DFT results

Task: estimate the r²SCAN+rVV10 result for monoclinic Zr2IBr3 [#6].
Answer: net magnetization 0.00 μB/atom

Q: What does r2SCAN meta-GGA give for monoclinic Tc2Os2Sr3O12 [#6]?
A: The net magnetization is 0.00 μB/atom.

Q: What does DFT (PBE) give for tetragonal Mg4Gd3Sr2 [#139]?
A: The bulk modulus B0 is 26 GPa.

Q: What does a learned potential, on a structure that the potential relaxed and DFT didn't give for triclinic sodium pyrosilicate (Na6Si2O7) [#1]?
A: The MLIP-relaxed volume (no DFT relaxation) is 12.74 Å³ per atom, the MLIP formation energy (MLIP-relaxed structure, no DFT relaxation) is -2.464 eV/atom and the machine-learned force field energy above the hull of competing phases (MLFF-optimised geometry, not optimised by DFT) is 35 meV per atom.
As measured, Na6Si2O7 (phase not stated) has a formation enthalpy of -3583 kJ/mol, or -2.4755 eV/atom (298 K).

Q: What does r2SCAN meta-GGA give for tetragonal lithium orthoniobate (Li3NbO4) [#121] (spin-restricted)?
A: The ΔEf is -2.58 eV/atom.

Task: estimate the r²SCAN+D4 result for triclinic As5S7Cl7 [#1].
Answer: V/N 28.2 Å³ per atom

Task: estimate the r²SCAN+U result for Cs2Co2O5 [Pmma].
Answer: calculated direct band gap 1.71 eV

Q: What does r²SCAN+U give for tetragonal ULuF8 [#111]?
A: The D_calc is 7.47 g/cm^3.

Task: estimate the DFT (PBE) result for tetragonal Sc2LiSi2 [#127].
Answer: net magnetization 0.00 μB/atom

Q: What does r2SCAN meta-GGA give for orthorhombic Ag3Cu2Fe2Y12 [#71] (remark: the magnetic order is undecided)?
A: The net magnetization is 0.00 μB/atom.

Task: estimate the G0W0 with the Bethe-Salpeter equation (from r²SCAN) result for orthorhombic Th2YSiN5 [#33].
Answer: calculated G0W0+BSE optical gap 2.82 eV, lowest direct exciton energy (G0W0+BSE) 2.83 eV and calculated excitonic binding energy entering the optical bandgap 0.16 eV

Task: estimate the r²SCAN+rVV10 result for NbTeI3 [P2/c].
Answer: ΔEf -0.55 eV/atom

Q: What does r²SCAN+U give for triclinic TaMnLi3O5 [#2]?
A: The calculated direct band gap is 2.98 eV.

Q: What does r2SCAN meta-GGA give for Ruddlesden-Popper ZrBa2O4 [#139]?
A: The calculated direct band gap is 3.77 eV.

Task: estimate the r2SCAN meta-GGA result for cubic PbPtLi2 [#216].
Answer: D_calc 10.27 g/cm^3, decomposition energy (negative if stable) -39 meV per atom, cohesive energy 3.43 eV/atom and N(EF) 0.33 per eV per atom

Task: estimate the r2SCAN meta-GGA result for trigonal Au2Ca6N3Cl [#164].
Answer: ΔEf -1.21 eV/atom

Task: estimate the DFT (PBE) result for rhombohedral ErB3O6 [#146] (remark: 4f levels left out).
Answer: calculated band gap 5.21 eV

Task: estimate the r²SCAN+U result for monoclinic iron(II) oxide (FeO) [#12].
Answer: V/N 10.4 Å³ per atom
Experiment gives FeO (R-3m) a volume of 10.04 Å³/atom (12 K, diffraction).

Task: estimate the HSE06 hybrid DFT result for monoclinic CuLiO2 [#14].
Answer: calculated band gap 1.88 eV

Task: estimate the HSE06 hybrid DFT result for chalcopyrite copper aluminum diselenide.
Answer: calculated band gap 2.30 eV
In experiments on it, the band gap is 2.65 eV.

Task: estimate the HSE06 hybrid DFT result for rock-salt europium monoxide.
Answer: net magnetization 3.50 μB/atom
As measured, it has a saturation moment per atom of 3.4 μB (rock-salt).

Q: What does r2SCAN meta-GGA give for monoclinic lead tin fluoride (PbSnF4) [#4]?
A: The V/N is 17.0 Å³ per atom.

Task: estimate the HSE06 hybrid DFT result for hexagonal rubidium peroxide (Rb2O2) [#171].
Answer: calculated direct band gap 1.99 eV

Q: What does r²SCAN+rVV10 give for orthorhombic CoNa2Br4 [#65]?
A: The D_calc is 3.75 g/cm^3 and the cohesive energy is 3.12 eV/atom.

Q: What does HSE06 hybrid DFT give for orthorhombic AuCs3C4 [#47]?
A: The net magnetization is 0.00 μB/atom.

Task: estimate the r²SCAN+rVV10 result for monoclinic CrBeCs2Br6 [#11].
Answer: maximum local magnetic moment 3.52 μB, magnetisation μ0M 0.00 T and energetic preference for ferromagnetism over the lowest-lying alternative ordering -8 meV per magnetic atom

Task: estimate the r²SCAN+U+rVV10 result for monoclinic chromium(II) phosphate (Cr3(PO4)2) [#5].
Answer: maximum local magnetic moment 3.13 μB, magnetisation μ0M 0.32 T and energetic preference for ferromagnetism over the lowest-lying alternative ordering -82 meV per magnetic atom

Task: estimate the r²SCAN+rVV10 result for K2Pt3Sb [P-1].
Answer: net magnetization 0.00 μB/atom

Task: estimate the r2SCAN meta-GGA result for tetragonal HgLiCsS2 [#119].
Answer: net magnetization 0.00 μB/atom

Task: estimate the r2SCAN meta-GGA result for trigonal Mg4Sb2O9 [#165].
Answer: net magnetization 0.00 μB/atom

Q: What does r2SCAN meta-GGA give for tetragonal Mn4LuCaSi4 [#123]?
A: The ΔEf is -0.53 eV/atom.

Q: What does r²SCAN+rVV10 give for Pd2I5Br [Fdd2]?
A: The D_calc is 6.31 g/cm^3, the decomposition energy (negative if stable) is 15 meV per atom and the cohesive energy is 2.42 eV/atom.